Computed values

With r²SCAN, we obtain for Ag2SiS3 (No. 44) a maximum phonon frequency at Γ (simulation cell) of 581.8 1/cm. With r²SCAN, we obtain for ordered AlP0.8As0.2 (No. 119) a calculated bandgap energy of 1.83 eV. With PET-OMat-S (machine-learned potential), we obtain for titanium aluminum phosphide (Ti6Al2P) (No. 189) (remark: without LO-TO splitting) a top zone-centre optical mode of 417 1/cm. With PET-MAD-S 1.6 (machine-learned potential), we obtain for wurtzite CdSe (No. 186) (+0.75% strain applied along the [11-20] axis) a V/N of 28.9 Å^3/atom. Experiment gives unstrained CdSe (P63mc) a volume of 28.05 Å³/atom (diffraction). Calculations on RbCdAsBr3Cl3 (P1) with PET-OMAD-S (machine-learned potential) yield a ΔEf of -1.06 eV per atom. With GGA-PBEsol, we obtain for Be5MgS4Te2 (No. 156) a lowest zone-center optical phonon frequency (negative if imaginary) of 46.79 1/cm. With DD-RSH-CAM, we obtain for Sn2CN4 (No. 41) a calculated Eg (direct) of 3.979 eV. With HSE, we obtain for strontium palladium oxide (Sr2PdO4) (No. 65) a theoretical density of 4.971 g/cc, a mean nearest-neighbour (NN) spacing of 2.168 Å, a cell length a of 7.354 Å, a lattice parameter b of 9.585 Å, a c lattice constant of 3.276 Å and a mean bond length between the Sr site and its 6 nearest neighbours of 2.481 Å. Calculations on Sc6Zn2AlIn3 (I4mm) with LDA (remark: doubtful: it includes the strain energy of another functional's geometry) yield a ΔEf of -0.47 eV per atom. Calculations on IrPt3 (Pm-3m) with BLYP (remark: doubtful) yield a Fermi velocity averaged over the Fermi surface of 3.511 10⁵ m/s. With optB88-vdW, we obtain for the Cr-Mn-Al compound Cr2Mn3Al (No. 123) (external pressure of 10 GPa) an electronic DOS in a window of about ±0.2 eV centered on the Fermi energy of 0.645 states/eV per atom. Calculations on Sr2HfO4 (Pbam) (-1.5% biaxial strain in the (001) plane) with r²SCAN yield a V/N of 14.5 Å^3/atom. Calculations on the Ca-Sr-Ag-Ga compound CaSrAgGa (No. 216) with GGA-PBEsol yield an electrical resistivity at 300 K of 28.8 μΩ cm. With vdW-DF3-opt2, we obtain for Cs2PtCl2Br2 (No. 25) a lowest zone-center optical phonon frequency (negative if imaginary) of 53.32 1/cm. With BEEF-vdW, we obtain for H2Mg2O3 (No. 164) a V/N of 9.3 Å^3/atom. With GGA-PBEsol, we obtain for lithium scandium nickel silicide (LiScNiSi) (No. 216) a ΔEf of -0.69 eV per atom. With GGA-PBEsol, we obtain for Ag3Pt (I4/mmm) an electrical resistivity at 300 K of 2.5 μΩ cm. Calculations on the Ni-Ta compound NiTa (No. 129) with SevenNet-l3i5 (machine-learned potential) yield a Voigt–Reuss–Hill shear modulus of 46.05 GPa, a Young's modulus E in the Hill approximation of 130.0 GPa, an elastic constant C11 of 270.6 GPa, an elastic constant C12 of 241.2 GPa, an elastic constant C13 of 222.2 GPa and an elastic constant C33 of 305.7 GPa. With HSE, we obtain for NaO4Cl (I-42m) a ΔEf of -0.61 eV per atom. When NaO4Cl (Cmcm) is measured, the formation enthalpy is -382.9 kJ/mol. With r²SCAN0, we obtain for iron tantalum oxide (FeTaO4) (No. 119) (biaxial ε∥ = -2.4%, (001) plane) a net magnetic moment μ of 0.00 μB per atom. Calculations on Cu2CdHfSe2Te2 (No. 42) (biaxial ε∥ = +0.5%, (001) plane) with LDA yield a strain energy of 0.218 meV atom⁻¹ and a mean in-plane normal stress in the tension-positive convention of 0.304 GPa. Calculations on ZnMg2 (I4/mcm) with r²SCAN yield a lowest zone-center optical phonon frequency (negative if imaginary) of 117.1 1/cm. Calculations on Ta5VCN5 (No. 156) with SevenNet-0 (machine-learned potential) (remark: without LO-TO splitting) yield a top zone-centre optical mode of 670 1/cm. With SG4, we obtain for ordered K1.5Na0.5Te2O5 (No. 6) a mean electronic dielectric constant ε∞ of 3.050 and a static refractive index n(0) averaged over directions of 1.746. Calculations on mercury chloride (HgCl2) (No. 156) with HSE (remark: doubtful: it includes the strain energy of another functional's geometry) yield a ΔEf of -0.66 eV per atom. In the lab, HgCl2 (Pnma) shows a formation enthalpy of -230.1 kJ/mol (298.15 K). Calculations on the Ti-Mo compound TiMo3 (No. 225) with OFR2 yield a V/N of 15.4 Å^3/atom. With r²SCAN, we obtain for CsRbPb2STe2 (No. 8) a cell length a of 15.70 Å, a lattice parameter b of 5.233 Å, a c lattice constant of 8.563 Å, a theoretical density of 5.041 g/cc, a mean nearest-neighbour (NN) spacing of 3.061 Å and a lattice angle β of the conventional cell of 120.5 deg. With HSE, we obtain for ordered Ge0.25Si0.75 (No. 63) a calculated bandgap energy of 1.07 eV. Calculations on the Ir-Sn-Pb compound Ir2SnPb3 (No. 224) (+3% [001]/[110] shear strain) with PET-OMAD-S+D3(BJ) (machine-learned potential) yield a lowest zone-center optical phonon frequency (negative if imaginary) of 47.68 1/cm. Calculations on SO2 (No. 135) with r²SCAN+D3(BJ) yield a calculated Eg (direct) of 4.873 eV. Calculations on magnesium zinc arsenide (Mg2ZnAs2) (No. 156) with r²SCAN (remark: without LO-TO splitting) yield a top zone-centre optical mode of 308 1/cm. Calculations on BaGeAs2O8 (No. 12) (biaxial ε∥ = -3%, (001) plane) with r²SCAN yield a lowest zone-center optical phonon frequency (negative if imaginary) of 79.69 1/cm, a mean electronic dielectric constant ε∞ of 3.144 and a static refractive index n(0) averaged over directions of 1.773.